Calculated properties

A 2D sheet of TiVSnS6 in Cm (number of layers: 2) was studied in PBE+D3(BJ), where its mean nearest-neighbor separation equals 2.401 angstrom, its height difference Δz between the highest and lowest atoms equals 8.557 angstrom and its mean spacing of neighbouring layers equals 5.565 angstrom.

CsKSnCl6 in F-43m was studied in PBEsol, where its polycrystalline shear modulus in the Voigt-Reuss-Hill approximation equals 6.54 GPa, its VRH Young's modulus equals 16.69 GPa, its maximum zone-centre phonon frequency ω_max of the modelled cell equals 296.7 cm-1, its polycrystalline Poisson's ratio ν (Hill average) equals 0.276, its longitudinal wave speed cL in a polycrystal equals 2.575 km/s and its polycrystalline transverse sound velocity equals 1.432 km/s.

Within HSE06@PBE, the (001) surface plane of ordered Si0.5Ge0.5 in Pmma (5.6 Å thick hydrogen-passivated film) is found to have a calculated direct band gap of 2.585 eV.

Gallium replacing cadmium (Ga_Cd) (site 2 of 4) in Mg2Cd4Se3Te3 in P3m1 (1 out of 12) was studied in vdW-DF-cx (remark: doubtful: it includes the strain energy of another functional's geometry), where its energy of substitution equals 0.79 eV.

A (110) surface slab of LiAg (about 11 Å thick, with zinc in place of the outermost lithium) was studied in PBEsol, where its WF equals 4.37 eV.

Within RPBE+D3, ordered InSb0.75As0.25 in P-43m (remark: doubtful) is found to have a maximum zone-centre phonon frequency ω_max of the modelled cell of 181.4 cm-1.

BiSbSTe2 in R3m was studied in PET-MAD-S 1.6+D3(BJ) (machine-learned potential), where its polycrystalline shear modulus in the Voigt-Reuss-Hill approximation equals 17.40 GPa, its VRH Young's modulus equals 44.42 GPa, its elastic stiffness coefficient c11 equals 69.49 GPa, its elastic stiffness coefficient c12 equals 23.68 GPa, its elastic stiffness coefficient c13 equals 22.34 GPa and its elastic stiffness coefficient c33 equals 36.91 GPa.

A neutral vacancy on the tellurium sublattice (V_Te) (next to 5 Pb and 1 Sn) in SnPbTe2 in P4/nmm (supercell of 32 atoms) was studied in r²SCAN, where its calculated max. energy gap near EF equals 0.252 eV and its calculated ε(lowest unoccupied) − ε(highest occupied) equals 0.252 eV.

A neutral vacancy on the nitrogen sublattice (V_N) (site 2 of 4) in Hf2Zr3CN4 in Cm (30-atom simulation cell, with respect to the elemental phases) was studied in optB88-vdW (remark: doubtful: it includes the strain energy of another functional's geometry), where its E_f equals 3.88 eV.

When BaSnO3 (Pm-3m) is measured, the volume is 13.87 Å³/atom (diffraction). Within MACE-MPA-0 (machine-learned potential), cubic BaSnO3 in Pm-3m is found to have a cell volume per atom of 14.6 Å³/atom.

HfSnS4 in Imma was studied in PBE, where its bulk modulus equals 38 GPa.

Within r²SCAN, the (001) surface plane of rock salt ScP in Fm-3m (13.3 Å thick film) (remark: doubtful: it includes the strain energy of another functional's geometry) is found to have a surface energy σ of 0.83 J m-2.

Within r²SCAN, Fe3Co2Pt in P4/mmm is found to have a net spin moment of 2.17 Bohr magnetons per atom.

CaBe2CS in P3m1 was studied in PET-OMat-S (machine-learned potential), where its cell volume per atom equals 12.9 Å³/atom.

A neutral carbon interstitial defect (C_i) in MnFe3 in Pm-3m (supercell of 32 atoms) was studied in PBEsol (remark: doubtful), where its maximum displacement of a host atom from its unrelaxed position equals 0.126 angstrom.

Within r²SCAN, a neutral vacancy on the cadmium sublattice (V_Cd) in CdHgSSe in P3m1 (supercell of 36 atoms) is found to have an average outward relaxation of the first-neighbor shell around the defect of -0.222 angstrom and a maximum displacement of a host atom from its unrelaxed position of 0.227 angstrom.

A neutral vacancy on the tellurium sublattice (V_Te) (site 4 of 5) in ordered Hg0.8Zn0.2Te in Cm (30-atom simulation cell, with respect to the elemental phases) was studied in PBEsol+D3(BJ) (remark: doubtful: it includes the strain energy of another functional's geometry), where its E_f equals 3.69 eV.

A 2D sheet of PbBrI in R3m (number of layers: 3) was studied in rev-vdW-DF2, where its mean nearest-neighbor separation equals 3.124 angstrom, its height difference Δz between the highest and lowest atoms equals 17.01 angstrom and its mean spacing of neighbouring layers equals 6.719 angstrom.

A sheet of ZrSSe in P3m1 (3 layers) was studied in PBE+D3(BJ), where its mean nearest-neighbor separation equals 2.597 angstrom, its height difference Δz between the highest and lowest atoms equals 14.85 angstrom and its mean spacing of neighbouring layers equals 5.897 angstrom.

ZrTaC2 in R-3m was studied in LDA, where its N(E) within ~0.4 eV of EF equals 0.285 states/eV per atom.

Zinc replacing indium (Zn_In) (site 1 of 2) in In2GaAl2P5 in R3m (1 out of 8) was studied in PBEsol (remark: doubtful: the moment doesn't fit the electron count, so bands are partly filled on this k-mesh), where its total spin moment ms of the cell equals 0.518 Bohr magnetons and its maximum local spin moment equals 0.037 Bohr magnetons.

A neutral boron interstitial defect (B_i) in Nb2CN in P-3m1 (48-atom simulation cell, with respect to the elemental phases) was studied in PBEsol, where its E_f equals 2.35 eV.

Within PBEsol, tin replacing scandium (Sn_Sc) (site 2 of 2) in Sc2InAlO6 in R3 (1 out of 8) is found to have a calculated max. energy gap near EF of 2.635 eV and a calculated ε(lowest unoccupied) − ε(highest occupied) of 0.000 eV.

Within r²SCAN, the (001) surface plane of MoSi in P2_13 (4.8 Å thick film) (remark: doubtful: it includes the strain energy of another functional's geometry) is found to have a surface energy σ of 2.12 J m-2.

Experiment gives SnSeS (alloy, P-3m1) a band gap of 1.59 eV (nanostructure, diffuse reflectance). Within PBE+D3(BJ), a 2D sheet of SnSeS in P1 (number of layers: 2) is found to have a calculated band gap of 0.99 eV.

Within PBEsol, the (10-11) surface plane of PdIr in R-3m (9.4 Å thick film) is found to have a surface energy σ of 2.33 J m-2.

Within PBE+D3(BJ), a 2D sheet of VSnS4 in C2/m (1 monolayer) is found to have an energy of cleavage of 0.43 J m-2.

The (11-20) surface plane of CuGaPCl in R3m (5.8 Å thick film) was studied in PBE, where its surface energy σ equals 0.42 J m-2.

HfGeO4 in Cmmm was studied in PBE, where its average electronic part of the relative permittivity equals 4.710 and its isotropically averaged refractive index n(λ → ∞) equals 2.170.

The (11-20) surface plane of CdHgSTe in P3m1 (4.4 Å thick film) was studied in PW91 (remark: doubtful: it includes the strain energy of another functional's geometry), where its surface energy σ equals 0.09 J m-2.

When SiO2 (P3221) is measured, the optical gap is 8.5 eV (the onset of absorption, not the exciton's peak, at 80 K, by optical absorption, on a single crystal). Within HSE06+D3(BJ), SiO2 in P6_422 is found to have a calculated band gap of 7.40 eV.

The (001) surface plane of ordered CoGe0.5Si0.5 in P2_1 (9.1 Å thick film) was studied in PBE, where its surface energy σ equals 1.82 J m-2.